Computed values

ZrMoN2 (P-3m1), +2% uniaxial strain along [1-100], other dimensions held / r²SCAN / density of states within about 0.2 eV of the Fermi level: 0.332 states/eV per atom / mean Fermi velocity: 3.445 10⁵ m/s
N₃NbWZr (I4mm) / optB88-vdW / density of states within about 0.4 eV of the Fermi level: 0.496 states/eV per atom
NbTiMo2 (Fm-3m) / GGA-PBEsol / density of states within about 0.2 eV of the Fermi level: 1.087 states/eV per atom / mean Fermi velocity: 5.113 10⁵ m/s / shear modulus (Hill average): 50.37 GPa / Young's modulus (Hill average): 139.9 GPa / elastic constant C11: 317.8 GPa / elastic constant C12: 155.5 GPa
C₆PbSi₅ (P3m1) / GGA-PBE / volume: 11.7 Å³ per atom
Si₂TiV (Pmmm) / PET-MAD-S 1.6 (machine-learned potential) / lowest optical phonon at the zone centre (negative if imaginary): 87.24 cm⁻¹
ordered Sn₀.₅Si₀.₅Se₂, nanosheet / LDA / work function: 5.70 eV
HfNbO₆Sr₂ (P4/mmm) / SevenNet-l3i5 (machine-learned potential) (remark: without LO-TO splitting) / top optical phonon: 748 cm⁻¹
Ge3Si3N8 (R3) / GGA-PBE (remark: doubtful) / hole mass (harmonic mean over directions): 1.528 m_e
L12 Pt3Zn (Pm-3m) / GGA-PBE / density of states within about 0.2 eV of the Fermi level: 0.898 states/eV per atom / mean Fermi velocity: 4.292 10⁵ m/s / shear modulus (Hill average): 72.47 GPa / Young's modulus (Hill average): 195.3 GPa / elastic constant C11: 275.8 GPa / elastic constant C12: 183.1 GPa
SeTeTi (P3m1) / rev-vdW-DF2 / energy of formation: -0.95 eV per atom
spinel nickel germanate, ε_biax = +1.6% in the (001) plane / rigid-ion Morse (force field) / volume: 10.3 Å³ per atom
rock-salt TiC (Fm-3m) / LDA (VWN) / density of states within about 0.2 eV of the Fermi level: 0.155 states/eV per atom / mean Fermi velocity: 5.521 10⁵ m/s
AgIn₃Sn (Cm) / GGA-PBE / volume: 25.9 Å³ per atom
ordered Ge₀.₅Si₂.₅N₄ (I4̄), ε_biax = +3% in the (001) plane / LDA / calculated smallest direct gap: 3.493 eV
Ge (germanium), pressurized to 3 GPa / HSE (remark: doubtful: the step to a band edge, which was taken from another method's bands, may not hold here) / calculated smallest direct gap: 0.849 eV
Ba2AlSbO6 (P4/mmm) / SevenNet-l3i5 (machine-learned potential) (remark: without LO-TO splitting) / top optical phonon: 628 cm⁻¹
NbSi₆Ta₂ (C222), ε_biax = +2.4% in the (001) plane / PET-OMAD-S (machine-learned potential) / energy relative to the unstrained cell: 16.41 meV/atom / mean in-plane stress, positive in tension: 7.308 GPa
SrCaO2 (P-6m2), -1% uniaxial strain along [1-100] / WC / hole mass (harmonic mean over directions): 0.797 m_e
zinc blende Sn₀.₅Ge₀.₅ / GGA-PBE / volume: 29.9 Å³ per atom
CsCl-type ruthenium monosilicide (Pm3̄m) / GGA-PBE / longitudinal speed of sound in a polycrystal: 6.798 km/s / transverse speed of sound in a polycrystal: 3.496 km/s / elastic Debye temperature: 500.1 K
ordered AlAs₀.₅Sb₀.₅ (R3m) / GGA-PBEsol / energy of formation: -0.24 eV per atom
C₄HfNb₂V (R3m) / r²SCAN / density of states within about 0.2 eV of the Fermi level: 0.395 states/eV per atom
HfSn (Pm3̄m) / r²SCAN (remark: doubtful: it includes the strain energy of another functional's geometry) / energy of formation: -0.05 eV per atom
CIn₂Te (R3̄m) / RPBE / density of states within about 0.2 eV of the Fermi level: 0.331 states/eV per atom / mean Fermi velocity: 8.032 10⁵ m/s
Ga3Al3P5As (Pmm2) / r²SCAN / hole mass (harmonic mean over directions): 0.293 m_e
ordered Hf₀.₅Ti₀.₅O₂ (P4̄m2) / GW (G0W0 from PBE) / calculated band gap: 3.89 eV [experiment: Hf0.5Ti0.5O2 (orthorhombic, Pbcn): optical gap 3.42 eV (film, annealed, indirect allowed transition, XPS Hf:Ti 0.38:0.62, optical absorption)]
AsO₇VZn₂ (C2/m), C2/m ordered phase, 100% dissimilar pairs / r²SCAN (remark: doubtful: it includes the strain energy of another functional's geometry) / energy of formation: -1.87 eV per atom
NaYSn2O6 (P4/mmm) / SevenNet-l3i5 (machine-learned potential) / volume: 13.2 Å³ per atom
PbS (lead sulfide) (Cmcm) / rev-vdW-DF2 / volume: 26.0 Å³ per atom [experiment: PbS (Fm-3m): volume 26.15 Å³/atom (diffraction)]
NiAs-type chromium antimonide / GGA-PBEsol / net moment: 1.30 μB per atom
Ti2MnOs (Fm-3m), at 1.5 GPa / SCAN / net moment: 0.13 μB per atom
AlBNa₂O₆Zr (R3m) / MACE-MPA-0 (machine-learned potential) / lowest optical phonon at the zone centre (negative if imaginary): -175.8 cm⁻¹